Na10Be4Si4O17 (P-43m, no. 215) | HSE06 | calculated smallest direct gap 6.32 eV
Ag2BaSnTe4 (I222, no. 23) | r2SCAN+rVV10 | E_f -0.63 eV/atom
PbLaAlS4 (P2_1, no. 4) | an optimally tuned hybrid (PBE-based) | tuned amount of Fock exchange in the short range 27.5 % | spatial spread of the Wannier orbital on which the hybrid functional is tuned 2.96 Å²
Mg2Sb (F-43m, no. 216) | r2SCAN, for the best-conducting or the mean polarisation | photon energy at which the interband ε_2 reaches 1 for the best-conducting or the mean polarization 0.99 eV | lowest plasmon energy for the most conductive or the average polarisation 1.41 eV
LiPF6 (R-3, no. 148) | r2SCAN+rVV10 | E_f -3.00 eV/atom; vs lab value: formation enthalpy -2296 kJ/mol, or -2.975 eV/atom (298.15 K)
RbMoO3F (Cm, no. 8) | LDA | calculated smallest direct gap 2.80 eV
LuSc(BO3)2 (P2/c) | r²SCAN | mean effective mass m* of the heavier charge carrier 2.18 mₑ | heavier-to-lighter carrier mean effective mass ratio 1.17
GeWO4 (C2/c) | r2SCAN+D4 | V/N 12.7 Å³ per atom